Within r²SCANh, an arsenic-for-sulfur substitution (As_S) in orthorhombic Mg3SSeTe (space group Imm2, orthorhombic) (1 in 5) is found to have a computed largest gap near E_F of 1.701 eV, a computed HOMO-LUMO energy gap ΔE_HL of 1.260 eV, a total magnetization of the cell of 1 Bohr magnetons and a maximum atom-resolved spin moment of 0.346 Bohr magnetons.
Within PBEsol, a neutral magnesium monovacancy (V_Mg) in tetragonal MgAg2SiS4 (space group I-4, tetragonal) (32-atom cell, from the pure elements) is found to have a defect formation energy of 4.29 eV.
Within r2SCAN, the (11-20) surface of nickeline (NiAs) (space group P63/mmc) (3.6 Å film) is found to have a DOS near E_F (about ±0.4 eV) of 0.492 states/eV per atom.
A chlorine-for-sulfur substitution (Cl_S) (4-fold site) in monoclinic In2V2O3S3 (space group C2, monoclinic) (16.7% Cl) was studied in PBE, where its DOS near E_F (about ±0.4 eV) equals 0.416 states/eV per atom, its near-E_F spin polarization equals 69.31 %, its total magnetization of the cell equals 8.326 Bohr magnetons and its maximum atom-resolved spin moment equals 1.485 Bohr magnetons.
a C40 tantalum digermanide(0001) slab (13.6 Å film) was studied in PBE, where its vacuum work function equals 4.38 eV.
Within PBE, an orthorhombic Fe2PtCo(110) slab (space group Pmmm, orthorhombic) (8.5 Å film) is found to have a net spin moment of 1.96 μB/atom.
Within PBE, a tetragonal CdCu2(110) slab (space group I4/mmm, tetragonal) (4.4 Å film) is found to have a vacuum work function of 4.05 eV.
a tetragonal SrPd2As2(100) slab (space group I4/mmm, tetragonal) (8.7 Å film) was studied in r2SCAN, where its vacuum work function equals 3.90 eV.
Experiment gives HfO2 (phase not stated) an electron affinity of 2.7 eV. a t-hafnium oxide(100) slab (3.6 Å film) was studied in r2SCAN, where its electron affinity χ equals 1.96 eV.
an orthorhombic WVO4(100) slab (space group Cmmm, orthorhombic) (6.6 Å film) was studied in PBE, where its net spin moment equals 0.22 μB/atom.
monoclinic LiAgBi2I8 (space group C2/m, monoclinic) was studied in PBE (remark: doubtful), where its directional harmonic mean hole mass ⟨1/m_h*⟩⁻¹ equals 1.198 m_0.
monoclinic Hf2SnS6 (space group C2/m, monoclinic) was studied in PET-OMAD-S+D3(BJ) (machine-learned potential), where its VRH shear modulus G equals 29.02 GPa, its Hill-averaged Young's modulus equals 71.84 GPa and its Poisson's ratio (Hill) equals 0.238.
orthorhombic Hf2Ti2NbN5 (space group Imm2, orthorhombic) was studied in r2SCAN, where its mean atomic volume equals 10.7 A^3/atom.
Within LDA, monoclinic In6Ga2Te3Se5 (space group Pm, monoclinic) (remark: doubtful: it includes the strain energy of another functional's geometry) is found to have a formation energy of -0.37 eV/atom.
Within HSEsol, an indium-for-molybdenum substitution (In_Mo) in hexagonal ordered W0.5Mo0.5Te2 (space group P-6m2, hexagonal) (1 in 4) (remark: doubtful) is found to have a total magnetization of the cell of 0.500 Bohr magnetons and a maximum atom-resolved spin moment of 0.060 Bohr magnetons.
TiHfCN (space group P4mm) was studied in r2SCAN, where its cell length a equals 3.149 Å and its lattice constant c equals 8.886 Å.
a rhombohedral VCoNiSi3(11-20) slab (space group R3m, rhombohedral) (7.6 Å film) was studied in PBE (remark: doubtful: it includes the strain energy of another functional's geometry), where its E_surf equals 1.98 J/m2.
Within PBEsol, a rhombohedral AgAl(11-20) slab (space group R-3m, rhombohedral) (8.8 Å film) is found to have a mean NN distance of 2.716 Å, a geometric slab thickness excluding atomic radii of 7.203 Å and a shortest interatomic distance d_min of 2.683 Å.
Within MACE-MPA-0+D3(BJ) (machine-learned potential), a neutral oxygen monovacancy (V_O) (next to 2 Cd, 1 Mg and 1 Zn) in monoclinic MgCdZnO3 (space group Cm, monoclinic) (36-atom cell, from the pure elements) is found to have a defect formation energy of 3.63 eV.
Within SevenNet-l3i5 (machine-learned potential), Fe2CoPd (space group P4/mmm) (remark: doubtful: it relaxed to a cell whose proportions differ from the given one's by over 8%) is found to have a mean atomic volume of 12.7 A^3/atom.
Within Stillinger-Weber (force field), orthorhombic HgZn2Se3 (space group Imm2, orthorhombic) is found to have a lowest optical phonon frequency at Γ (imaginary shown as negative) of 67.52 cm^-1.
A two-dimensional crystal of ZnH2O2 was studied in LDA, where its electron affinity χ equals 1.88 eV.
orthorhombic LaTh3Zn2 (space group Fmm2, orthorhombic) was studied in r2SCAN, where its DOS near E_F (about ±0.4 eV) equals 1.106 states/eV per atom.
Within PBE+D3(BJ), a two-dimensional crystal of monoclinic ordered SnS1.5Se0.5 (space group Pm, monoclinic) (1 layer) is found to have a cleavage energy E_cl of 0.33 J/m2.
When the (111) surface of Rh (Fm-3m) is measured, the work function is 5.6 eV ((111) face). Within PBE, the (111) surface plane of Rh (rhodium) (15.3 Å film) is found to have a vacuum work function of 5.14 eV.
rhombohedral InAlPAs (space group R3m, rhombohedral) was studied in GFN1-xTB (tight binding), where its mean atomic volume equals 23.7 A^3/atom.
tetragonal Y2Sc2InN5 (space group I4/mmm, tetragonal) was studied in PBEsol, where its bulk modulus B equals 183 GPa.
an orthorhombic K4HfCS6(010) slab (space group Imm2, orthorhombic) (11.3 Å film) was studied in optB86b-vdW (remark: doubtful: it includes the strain energy of another functional's geometry), where its E_surf equals 0.30 J/m2.
cubic Al4Sb3N (space group P-43m, cubic) was studied in PBE, where its density equals 4.298 g/cm³, its mean NN distance equals 2.263 Å, its cell length a equals 5.731 Å and its mean nearest-neighbour distance of Al equals 2.018 Å.
The (110) surface plane of cubic BN (boron nitride) (space group F-43m, cubic) (19.1 Å film) was studied in non-SCC DFTB+LJ (tight binding), where its E_surf equals 1.74 J/m2.
Within PET-OMat-S (machine-learned potential), the (010) surface of PbSnS2 (space group Amm2) (6.2 Å film) is found to have an E_surf of 0.40 J/m2.
Within r²SCAN+rVV10, an orthorhombic Ta2MoSi6(001) slab (space group C222, orthorhombic) (6.5 Å film) is found to have a DOS near E_F (about ±0.2 eV) of 0.775 states/eV per atom.